Calculated properties

Within r2SCAN, the (100) surface of LaScTe (space group P4/nmm) (8.9 Å film) is found to have a work function of 3.10 eV.
Hf2ZrCN2 (space group I4/mmm, tetragonal) was studied in MACE-MPA-0 (machine-learned potential), where its shear modulus (Hill average) equals 165.9 GPa, its Young's modulus (Hill average) equals 414.3 GPa, its elastic constant C11 equals 484.4 GPa, its elastic constant C12 equals 173.2 GPa, its elastic constant C13 equals 153.6 GPa and its elastic constant C33 equals 547.5 GPa.
MgZnO2 (space group Pmn21) was studied in GLLB-SC, where its calculated band gap equals 4.01 eV. Measurements on Mg0.5Zn0.5O (alloy) find a band gap of 4.5 eV (film).
An atomically thin sheet of Bi3Sb3Se2STe6 was studied in PET-OMat-S (machine-learned potential) (remark: doubtful: the cell and its end members may not have kept one structure), where its energy of mixing from BiSbSeTe2 and BiSbSTe2 as such sheets equals -0.198 meV/atom.
Within HSE06, a neutral Al vacancy in MgInAlO4 (space group R3m) (28-atom cell) is found to have a calculated widest gap near the Fermi level of 2.190 eV, a calculated gap between filled and empty levels of 0.000 eV, a net spin moment of the cell of 3 μB and a largest spin moment on one atom of 0.655 μB.
Within PBE, the In4GaBi5 (100) surface (space group I-4m2, tetragonal) (7.2 Å slab) is found to have a surface energy of 0.27 J/m².
Within PBE, the (001) surface plane of iron (Fe) (space group Fm-3m, cubic) (8.5 Å slab) (remark: doubtful) is found to have a work function of 4.53 eV. When Fe (Im-3m) is measured, the work function is 4.67 eV ((001) face).
Within SevenNet-l3i5 (machine-learned potential), Cd4SnSiO8 (space group F-43m, cubic) is found to have a volume of 13.4 Å³ per atom.
the ScMnAu4 (010) surface (space group C2/m, monoclinic) (5.4 Å slab) was studied in PBE, where its surface energy equals 1.36 J/m².
Within PBEsol, a Vac_Co (q = 0) center (site 1 of 2) in Zr6Co7Al16 (space group Fm-3m, cubic) (29-atom supercell) is found to have a density of states within about 0.4 eV of the Fermi level of 0.730 states/eV per atom.
the InGa2As3 (100) surface (space group Imm2, orthorhombic) (8.1 Å slab) was studied in revPBE+D3(BJ), where its electron affinity equals 3.74 eV.
the B20 RhSn (001) surface (10.2 Å slab) was studied in PBEsol, where its work function equals 4.46 eV.